{"formula": "Hg₃S₂Se", "sg": "P6₃mc", "case": "+2% isotropic strain within the (0001) plane", "xc": "DFT (PBEsol)", "V/N [A^3/atom]": 27.3}
{"formula": "LaRhAuGa2", "sg": "P4/nmm", "xc": "HSEsol", "V/N [A^3/atom]": 19.4}
{"formula": "wurtzite cadmium selenide", "case": "-1.2% uniaxial deformation along [11̄00]", "xc": "optB88-vdW", "V/N [A^3/atom]": 29.9, "measured": "unstrained CdSe (P63mc): volume 28.05 Å³/atom (diffraction)"}
{"formula": "V₃MoN₂", "sg": "P3m1", "xc": "DFT (r2SCAN)", "V/N [A^3/atom]": 10.9}
{"formula": "V₅Co₇", "sg": "C2/m", "xc": "DFT (PBEsol)", "V/N [A^3/atom]": 11.0}
{"formula": "Hg₂Zn₃S₂Te₃", "sg": "R3m", "case": "+1.5% uniaxial deformation along [11̄00]", "xc": "DFT (r2SCAN)", "V/N [A^3/atom]": 27.7}
{"formula": "CaHfPb2O6", "sg": "F-43m", "xc": "GAM", "V/N [A^3/atom]": 14.9}
{"formula": "TiRhCoGe", "sg": "R3m", "xc": "PET-OMat-S (machine-learned potential)", "V/N [A^3/atom]": 13.7}
{"formula": "WMo₂Co", "sg": "R3̄m", "xc": "EAM (force field)", "remark": "doubtful: it relaxed to a cell whose proportions differ from the given one's by over 8%", "V/N [A^3/atom]": 15.9}
{"formula": "NiAs-type barium oxide", "case": "-2.4% isotropic strain within the (112̄0) plane", "xc": "DFT-LDA", "V/N [A^3/atom]": 19.1}
{"formula": "ditungsten boride (W₂B)", "sg": "I4/mcm", "xc": "PET-OMAD-S (machine-learned potential)", "V/N [A^3/atom]": 12.2, "measured": "volume 12.26 Å³/atom (diffraction)"}
{"formula": "Ga4AlBN6", "sg": "P3m1", "xc": "DFT (r2SCAN)", "V/N [A^3/atom]": 10.4}